DFT results

Compound; Space group; System; Functional; Atomic volume [Å³ per atom]; measured
CsRbK₂Se₂; #99; -; r2SCAN+D3(BJ); 37.6; -
TiSiO₄ (titanium orthosilicate); #88; -; HSE06; 8.8; -
Pd₂CuAl₃; #123; -; SOGGA; 13.6; -
Na₂TlInBr₄; #10; -; r2SCAN; 31.3; -
K₃Ag₃Bi₂; #166; -; MACE-MPA-0 (machine-learned potential); 33.1; -
CsPN₂; #227; -; PET-MAD-S 1.6 (machine-learned potential); 13.9; -
KLiCu₂Br₄; #23; uniaxial [010] strain of -0.5%; PBEsol+D3; 24.3; -
TaZr₃C₂N₂; #65; -; BEEF-vdW; 12.1; -
Be₂Zn₃S₄Se; #119; -; PBEsol; 17.7; -
K₂BaW₂O₈; #166; -; r2SCAN-L; 17.3; -
Ti₄Ta₄CrMo; #2; -; r2SCAN; 16.7; -
Hf₄AsPTe₄; #12; -; BEEF-vdW; 26.3; -
BaCd₂Sb; #99; -; HISS; 33.1; -
InGa4As5; R3m; -; GFN1-xTB (tight binding); 24.2; -
NbIrGe; #187; -; MACE-MPA-0 (machine-learned potential); 15.5; NbIrGe (Pnma): volume 15.52 Å³/atom (diffraction)
Hf₂SnSSe₅; #8; uniaxial [010] strain of +3%; rVV10; 26.2; -
KSnFI₂; #11; (001) plane strained biaxially by -1.5%; rVV10; 31.8; -
Cs3RbSe2; P-4m2; -; r2SCAN; 48.7; -
TiCu2Ga; Fm-3m; -; PET-OMat-S (machine-learned potential); 13.6; -
Sr₄Te₃; #166; uniaxial [11-20] strain of +2%; B3LYP; 43.2; -
Cd₂Si₂PSbAs₂; #5; uniaxial [010] strain of -1%; HSE06; 24.6; -
Mg₂SSe; #122; -; PET-OMAD-S+D3(BJ) (machine-learned potential); 23.5; -
LiH₂I; #59; -; HSE06+D3; 20.2; -
CaNiZnSi₂; #119; -; HSE06; 16.3; -
Zr₃WSi₂; #42; -; r2SCAN; 17.8; -
LaHS2; P21/m; -2% uniaxial strain along [100]; PBEsol; 21.3; -
Al₄PAs₂Sb; #160; -; HISS+SOC; 23.5; -
AgAuCuTaTe4; P222; -; PET-MAD-S 1.6 (machine-learned potential); 30.2; -
AgZn₂Ga; #160; -; N12; 15.8; -
NaLi₂V₃O₆; #8; -; PET-OMAD-S (machine-learned potential); 8.6; -
ScInPbI6; P312; -; r2SCAN; 44.3; -
La₂YLuO₆; #187; -; PBEsol; 19.9; -